DFT results

PBEsol run on rhombohedral AuCd (space group R-3m, rhombohedral) finished: lattice constant a = 3.004 Å, lattice constant c = 14.04 Å, density = 14.04 g/cm³, mean distance to the nearest neighbour = 2.912 Å, shortest distance between two atoms = 2.912 Å [measured: AuCd (trigonal, P31m): density 14.02 g/cm³ (298 K, X-ray density, X-ray diffraction)]
LDA run on PtNi2 (space group I4/mmm), (100) surface, 6.6 Å film (remark: doubtful: the cell's symmetry or starting geometry may have kept it from a lower structure) finished: work function = 5.15 eV
HSE06+D3(BJ)-ATM run on cubic lithium barium fluoride (LiBaF3) (space group Pm-3m, cubic), neutral interstitial fluorine, 40-atom supercell finished: theoretical widest gap near the Fermi level = 5.170 eV, theoretical gap between filled and empty levels = 2.648 eV, net spin moment of the cell = 1 μB, largest spin moment on one atom = 0.496 μB [measured: undoped LiBaF3 (Pm-3m): optical gap 10.08 eV (single crystal, VUV absorption edge)]
PBEsol run on (100) α-LiFeO2-type lithium indium oxide surface, 6.5 Å thick finished: surface energy = 0.79 J/m²
PBEsol run on (11-20) hexagonal Sc2CO surface (space group P-6m2, hexagonal), 7.5 Å thick finished: theoretical smallest direct gap = 0.251 eV
r2SCAN+SOC run on orthorhombic W2Nb2AsP3 (space group Fmm2, orthorhombic), neutral tungsten antisite on the niobium site, 24-atom supercell finished: density of states within about 0.4 eV of the Fermi level = 0.397 states/eV per atom
HSE06@PBE run on monoclinic Sn3GeSi2N8 (space group Pm, monoclinic) finished: theoretical widest gap near the Fermi level = 2.416 eV, theoretical gap between filled and empty levels = 2.416 eV
r²SCAN run on rhombohedral Y2Zn17 (space group R-3m, rhombohedral) finished: energy of formation = -0.28 eV per atom [measured: formation enthalpy -533 kJ/mol (298 K, Zn vapour pressure)]
rev-vdW-DF2 run on I-copper tungsten sulfide, 2D sheet, layer number N = 1 finished: energy of formation = -0.45 eV per atom
revPBE+D3 run on hexagonal Mg3SeTe2 (space group P63mc, hexagonal), gallium incorporated on the magnesium sublattice (next to 1 Se and 3 Te), 1-in-18 replacement (remark: doubtful) finished: net spin moment of the cell = 0.333 μB, largest spin moment on one atom = 0.087 μB
LDA run on (001) FeSi-type cobalt monogermanide surface, 7.0 Å thick finished: work function = 4.52 eV
WC run on (11-20) rhombohedral InGaS3 surface (space group R3c, rhombohedral), 12.7 Å thick (remark: doubtful: the cells may differ in a second way, such as a distortion that only some of them made, so their differences needn't come from the stated change) finished: electron affinity = 5.23 eV